| formula | symmetry | theory | remark | result | measured |
|---|---|---|---|---|---|
| GdRbS2 | P63/mmc, no. 194 | MACE-MPA-0 (machine-learned potential) | - | mean atomic volume 28.5 Å^3/atom | GdRbS2 (R-3m): volume 27.71 Å³/atom (293 K, diffraction) |
| Pt3PdSi4 | Pm, no. 6 | HISS | - | DOS within ~0.4 eV of EF 0.196 states/eV per atom | - |
| FePt2Mn | Pmmm | PET-OMat-S (machine-learned potential) | not the ground state | Hill-averaged shear modulus GH 80.94 GPa; VRH Young's modulus 210.1 GPa; isotropic Poisson ratio (VRH) 0.298; longitudinal wave speed cL in a polycrystal 4.422 km/s; aggregate shear-wave velocity VS 2.372 km/s; Debye temperature ΘD from the average sound velocity 323.7 K | - |
| Cu2Se3 | Immm, no. 71 | HSE06 | - | mean atomic volume 19.4 Å^3/atom | - |
| NbHf2Se6 | C2/m, no. 12 | HSE06+D3(BJ) | - | calculated Eg 0.00 eV | - |
| Al6Zn6LuY2 | Fmmm, no. 69 | HSE06 | - | formation energy -0.41 eV/atom | - |
| Mg2Ni10As3P | C2 | r2SCAN | - | a-axis lattice constant 7.449 angstrom; b-axis length 8.961 angstrom; cell parameter along the c axis 7.007 angstrom; theoretical density 7.174 g cm⁻³; average nearest-neighbor distance 2.298 angstrom; β (conventional cell) 118.1 deg | - |
| Cu2Fe4Ti5Ta | I4/mmm, no. 139 | MACE-MPA-0 (machine-learned potential) | - | lowest optical phonon frequency at Γ (imaginary shown as negative) 86.12 cm^-1 | - |